{"compound": "Ca2Cs2Mo2O12RbV", "space_group": "C2/c, No. 15", "method": "r²SCAN", "calculated direct gap E_g^dir [eV]": 3.66}
{"compound": "NaSc(SeO3)2", "space_group": "P-3", "method": "HSE", "calculated direct gap E_g^dir [eV]": 5.57, "calculated energy gap including spin-orbit interaction [eV]": 5.49, "experiment": "NaSc(SeO3)2 (Pnma): optical gap = 5.5 eV (298 K, UV-vis diffuse reflectance)"}
{"compound": "C2SiTi3(10-12) surface", "space_group": "P6_3/mmc, No. 194", "method": "r²SCAN", "surface energy per unit area [J m-2]": 2.59}
{"compound": "rhombohedral Cr2S3", "method": "r²SCAN", "enthalpy of formation [eV/atom]": -1.06, "experiment": "Cr2S3 (phase not stated): formation enthalpy = -432.3 kJ/mol (298.15 K)"}
{"compound": "Ag3Au2K(20-21) surface", "space_group": "P6/mmm, No. 191", "method": "r²SCAN", "work function [eV]": 3.53}
{"compound": "orthorhombic BiFeO3", "system": "double counting: following, bands: pbesol, kelvin: 600, wavelength: 633", "method": "PBEsol+DMFT at 600 K with no U on the anions", "E_g (paramagnetic, DMFT optics) [eV]": 1.8, "R(633 nm) from DMFT [%]": 24, "absorption coefficient at a wavelength of 633 nm from dynamical mean-field theory [per μm]": 0.8, "optical absorption edge of the insulator at α = 5 μm⁻¹ from dynamical mean-field theory [eV]": 2.4, "DMFT-calculated solar absorptivity at a film thickness of 200 nm [%]": 25}
{"compound": "KBeP", "space_group": "P63/mmc", "system": "temperature: 300", "method": "Boltzmann equation in PET-MAD, on a structure that the potential relaxed and DFT didn't", "MLIP-BTE fraction of phonon thermal conductivity arising from intermode tunneling at room temperature [%]": 0.00, "proportion of heat-carrying phonon scattering due to 4-phonon interactions at room temperature (Peierls-Boltzmann equation, machine-learning force field) [%]": 19.0, "MFP below which phonons contribute 50% of κ_lat at room temperature (ML potential, BTE) [nm]": 25.3, "a-axis lattice thermal conductivity at room temperature (BTE, machine-learned potential) [W/mK]": 20.74, "lattice thermal conductivity along the b axis at room temperature from the Boltzmann transport equation with a machine-learning potential [W/mK]": 20.74, "c-axis lattice thermal conductivity at room temperature from the Boltzmann transport equation with a machine-learned potential [W/mK]": 5.84}
{"compound": "Mg3Te2Se2", "space_group": "P21/c", "system": "gap: HSE06, wavelength: 589, thickness: 500", "method": "r²SCAN with independent particles and HSE06's gap", "spread in the absorption edge across light polarizations [eV]": 0.45, "α(589 nm) [per μm]": 0.00, "maximum theoretical power conversion efficiency (PCE) of a solar absorber layer 500 nm thick [%]": 8.3, "ε_∞ (IPA)": 5.77}